First-principles data

NbTiCN [I-4m2]; PBE (remark: doubtful: it includes the strain energy of another functional's geometry); mixing enthalpy with respect to P4/mmm NbTiN2 and P4/mmm NbTiC2 -33.50 meV atom⁻¹
orthorhombic NaO4Cl [Cmcm]; GW (G₀W₀@PBE); calculated E_gap 9.18 eV
Cu3Sn(0001) slab [P6_3/mmc], 10.8 Å film; PBEsol+D3; WF 4.63 eV
W2Mo5, (001) film, about 10 Å thick ({411} on the underlying cubic axes), with Ru for the outermost Mo; PBE; electronic density of states near the Fermi level (within about 0.2 eV) 0.916 states/eV per atom
S-MgCuAl2(001) slab, 14.1 Å film; PBE; WF 4.28 eV
δ′-LiAl3(311) slab, 12.1 Å film; PBE+D3 (remark: doubtful: it includes the strain energy of another functional's geometry); E_surf 1.25 J/m2
L12 VPt3(111) slab, 4.5 Å film; revPBE; magnetic moment per atom 0.06 μ_B/atom
ordered Mg0.375Zn0.625O [Cm], neutral missing oxygen atom (VO) (site 4 of 6), 32-atom cell; r2SCAN+D3(BJ)-ATM; calculated max. energy gap near EF 2.335 eV; calculated electronic gap between occupied and empty levels 2.335 eV
MgCd2S2Se(11-20) slab [P3m1], 4.2 Å film; PBE; VBM depth below vacuum 6.16 eV
TlInF6 [R-3]; PBE; maximum zone-centre vibrational frequency of the computational cell 530.7 1/cm; mixing enthalpy with respect to R-3c InF3 and R-3c TlF3 4.506 meV atom⁻¹
CdZn5Se5Te [Cm], neutral selenium interstitial (Se(i)), 36-atom cell, from the pure elements; SevenNet-0 (machine-learned potential); formation energy 1.47 eV
YNbMo4 [F-43m], neutral missing molybdenum atom (VMo), 24-atom cell, from the pure elements; PBEsol; formation energy 3.12 eV
LiMg2Ga [Fm-3m], neutral nitrogen in an interstitial position (N(i)), 32-atom cell; r2SCAN+rVV10; electronic density of states near the Fermi level (within about 0.4 eV) 0.191 states/eV per atom
rhombohedral Bi2Se3 [R-3m]; LDA; calculated E_gap 0.22 eV [measured: band gap = 0.3 eV (298 K)]
Ba3SrCa2Mo2O12 [P-4m2]; PBE (remark: doubtful: the cell and its end members may not have kept one structure); mixing enthalpy with respect to Fm-3m Ba2CaMoO6 and Fm-3m Sr2CaMoO6 0.996 meV atom⁻¹
AgIn [P3m1], (11-20) surface, 6.2 Å film; LDA (remark: doubtful: it includes the strain energy of another functional's geometry); E_surf 0.65 J/m2
ordered Ga0.8Al0.2P [Cm], arsenic-for-phosphorus substitution (AsP) (site 4 of 5), 1 in 15; PET-OMat-S+D3(BJ) (machine-learned potential); energy of substitution 0.35 eV
PbSb2O6 [P-31m], (11-20) surface, 10.8 Å film; PBEsol (remark: doubtful: it includes the strain energy of another functional's geometry); E_surf 1.07 J/m2
In3PAsSb(100) slab [Imm2], 8.7 Å film; PBEsol; E_vac − E_CBM 4.08 eV
WSSe [R3m], two-dimensional (2D) nanosheet, 1 layer; PBE+rVV10L; calculated direct band gap 1.804 eV [measured: WSSe (alloy, P63/mmc): optical gap = 1.77 eV (1 layer, micro-photoluminescence peak)]
Ga2NAs [R3m], carbon-for-nitrogen substitution (CN), 1 in 7; r²SCAN; energy of substitution 0.91 eV
C54 TiSi2 [Fddd], (010) surface, 10.3 Å film; PBE; mean nearest-neighbor separation 2.523 Å; slab thickness between the outermost nuclei 9.352 Å; shortest nearest-neighbor distance 2.497 Å
Lu2ScAlO6 [R3]; MACE-MPA-0 (machine-learned potential); average volume per atom 11.9 Å^3/atom
Ba3AlAs3 [Cmce], neutral lithium in an interstitial position (Li(i)), 28-atom cell, from the pure elements; PBE; formation energy 0.41 eV
ordered PtS0.25Se1.75 [Pm], arsenic-for-selenium substitution (AsSe) (site 5 of 5), 14.3% As; LDA; electronic density of states near the Fermi level (within about 0.4 eV) 0.239 states/eV per atom
PtCu2 [Immm], (110) surface, 10.9 Å film; PBE; mean nearest-neighbor separation 2.638 Å; slab thickness between the outermost nuclei 8.753 Å; shortest nearest-neighbor distance 2.633 Å
PtPdSi2 [Pmc2_1], copper-for-platinum substitution (CuPt), 1 in 8; SevenNet-0 (machine-learned potential); energy of substitution 1.23 eV
LiCuAg6O4 [C2], nitrogen-for-oxygen substitution (NO), 1 in 8; PBE; energy of substitution 2.89 eV
ordered Cs0.5Na0.5Cl(11-20) slab [R-3m], 6.7 Å film; PBE; E_vac − E_CBM 1.50 eV
Y3InN4 [R-3m]; PBE; unit-cell edge length a 3.457 Å; unit cell dimension c 33.14 Å; density 6.355 g/cc; mean nearest-neighbor separation 2.420 Å; average distance between In and its 6 nearest neighbours 2.406 Å
ordered Sn0.5Ge0.5BrI [P2/m], bismuth-for-tin substitution (BiSn), 1 in 4; vdW-DF-C09 (remark: doubtful: it includes the strain energy of another functional's geometry); energy of substitution 1.43 eV
ordered Hf0.5Ti0.5Si(010) slab [Pmc2_1], 10.3 Å film; PBE; mean nearest-neighbor separation 2.517 Å; slab thickness between the outermost nuclei 9.336 Å; shortest nearest-neighbor distance 2.389 Å